First-principles data

Within PBE+U, Lu2Eu2Ni2C5 in Pmm2 is found to have a total magnetic moment per atom of 1.27 μB per atom.
rhombohedral GeSb2Se2Te2 in R-3m (under an applied pressure of 2 GPa) was studied in MACE-MPA-0 (machine-learned potential), where its mean atomic volume equals 26.2 Å³/atom.
Within PW91, hexagonal CrFeB4 in P-6m2 (uniaxial strain ε = -1% along [1-100]) is found to have a near-Fermi-level density of states (DOS, window half-width ≈ 0.2 eV) of 0.473 states/eV per atom.
Within DFT-PBE, cubic PtNiSi in F-43m is found to have a mean atomic volume of 14.7 Å³/atom.
Within PET-OMat-S (machine-learned potential), tetragonal AuCuFe2As2 in P-4m2 is found to have a lowest q = 0 optical phonon frequency ν_opt (minus sign if imaginary) of 16.15 cm⁻¹.
WMo2GeSi5 in Cm (-1.2% uniaxial strain along [010]) was studied in DFT-PBEsol, where its near-Fermi-level density of states (DOS, window half-width ≈ 0.2 eV) equals 0.096 states/eV per atom, its E_strained − E_unstrained equals 2.801 meV atom⁻¹ and its uniaxial normal stress (compression negative) equals -5.430 GPa.
1T-platinum ditelluride was studied in PBE+D3(BJ), where its mean atomic volume equals 24.1 Å³/atom. Experimentally, it has a volume of 24.43 Å³/atom (diffraction).
orthorhombic Zr3TiN2 in Imma (ordered, space group Ima2) was studied in DFT (LDA), where its mean atomic volume equals 14.6 Å³/atom.
Within MACE-MPA-0 (machine-learned potential), trigonal Sc2BN3 in P-3m1 is found to have a lowest q = 0 optical phonon frequency ν_opt (minus sign if imaginary) of -528.3 cm⁻¹.
monoclinic ZrMoO5 in Pm (+1% (010) biaxial strain) was studied in MACE-MPA-0 (machine-learned potential), where its mean atomic volume equals 14.9 Å³/atom.
CuAu-ordered InGaP2 (uniaxial [110] strain of +1.5%, laterally clamped) was studied in GFN1-xTB (tight binding), where its lowest q = 0 optical phonon frequency ν_opt (minus sign if imaginary) equals 71.71 cm⁻¹.
Within DFT-PBEsol, tetragonal Ba3Y2O5F2 in I4/mmm is found to have a CBM effective mass of 0.44 m0.
MnRhIn2 in Fm-3m (at 3 GPa) was studied in PET-OMat-S (machine-learned potential), where its mean atomic volume equals 16.2 Å³/atom.
tetragonal Cd6SnSe7 in I4/mmm was studied in PET-OMat-S (machine-learned potential), where its mean atomic volume equals 24.3 Å³/atom.
hexagonal Li2AuP in P6_3/mmc (+2.4% (0001) biaxial strain) was studied in PBE+D4 (remark: without LO-TO splitting), where its highest phonon wavenumber at q = 0 (without LO–TO splitting) equals 466 cm⁻¹.
tetragonal potassium disilicate in I4_1/a was studied in MACE-MPA-0 (machine-learned potential), where its lowest q = 0 optical phonon frequency ν_opt (minus sign if imaginary) equals -46.84 cm⁻¹.